In3 Se2 Te2 [R$\bar{3}$m]
functional: PBEsol
energy of formation: -0.4 eV/atom

Ag1 Cu1 Te3 Zr1 [C2/m]
functional: r²SCAN+rVV10
density: 6.70 g/cm³
energy above competing phases: -7 meV/atom
cohesive energy: 4.03 eV/atom

Al2 Hg1 Se2 [R$\bar{3}$m]
functional: r2SCAN
density-of-states mass of the electrons: 0.77 mₑ
density-of-states mass of the holes: 2.96 mₑ
mean hole mass in r2SCAN: 0.57 mₑ
electrons' least distance to the next band, among the states near their edge: 1.15 eV
electron mass in the lightest direction: 0.30 mₑ
electron mass in the heaviest direction: 0.46 mₑ

Cd8 Cu16 Ge1 S8 Se24 Si7 [Cm], (111) slab
functional: r2SCAN
surface energy: 0.5 J/m2

Ca2 Cd1 O4 Sr1 [R$\bar{3}$m]
functional: r2SCAN
theoretical band gap: 3.1 eV

Mg5 Sr1 [Pmma]
functional: r2SCAN
net moment: 0.0 μB/atom

La4 Si3 [I$\bar{4}$3d], (100) slab
functional: r2SCAN
surface energy: 1.0 J/m2

Al2 Ir3 Ti1 [P4/mmm], (103) slab
functional: r2SCAN
surface energy: 2.1 J/m2

N1 Sc2 Zn1 [Cmcm]
functional: r²SCAN+rVV10
net moment: 0.0 μB/atom

Ge1 Lu2 Te1 [R$\bar{3}$m]
functional: HSE06
theoretical band gap: 0.0 eV

Al3 Ca2 Ge1 [Cm], (100) slab
functional: r2SCAN
surface energy: 0.8 J/m2

In2 Pd3 Sr1 [P6/mmm]
functional: r²SCAN+rVV10
volume: 21 Å³/atom

Be3 Ta2 [Cmcm], (001) slab
functional: r2SCAN
work function: 4.6 eV

Ir6 O36 Pr1 Y17 [P1], (001) slab
functional: r2SCAN
surface energy: 1.3 J/m2

Ba1 Er2 Te4 [Pnma]
functional: r²SCAN+rVV10
volume: 35 Å³/atom
measured: volume = 34.43 Å³/atom (diffraction)

La10Si8O3 [P6/mmm]
functional: r2SCAN
energy of formation: -1.5 eV/atom

Bi1 In1 O4 [Cmmm]
functional: r2SCAN
density: 8.01 g/cm³
energy above competing phases: 30 meV/atom
cohesive energy: 3.95 eV/atom

Th2Al3Si4 [Cmce], (110) surface
functional: r2SCAN
surface energy: 1.1 J/m2

Ba4 Cu6 Dy2 Ni1 O15 [Amm2]
functional: r2SCAN
energy of formation: -2.0 eV/atom

Bi1 O3 Tl1 [R3c]
functional: r2SCAN
shear modulus: 15 GPa
Young's modulus: 43 GPa

parakeldyshite (Na$_{2}$ZrSi$_{2}$O$_{7}$), neutral O vacancy (V$_\text{O}$), O-rich conditions
functional: r2SCAN
defect formation energy: 5.9 eV

moganite (silicon(IV) oxide) [C2/c], substitutional Bi impurity at the Si site (Bi$_\text{Si}$)
functional: r²SCAN, against HSE06's band edges
defect's acceptor level, above the valence-band top: 3.95 eV
defect's deepest level, from the nearer band edge: 3.82 eV
peak of the defect's emission: 2.69 eV
defect's classical barrier to capture: 1.61 eV

N2 Nb1 Y1 [Pnma]
functional: r2SCAN
theoretical band gap: 0.0 eV

C14 CeOs$_{2}$
functional: r2SCAN
density: 15.81 g/cm³
energy above competing phases: -109 meV/atom
cohesive energy: 6.98 eV/atom
states at Fermi level: 1.04 per eV per atom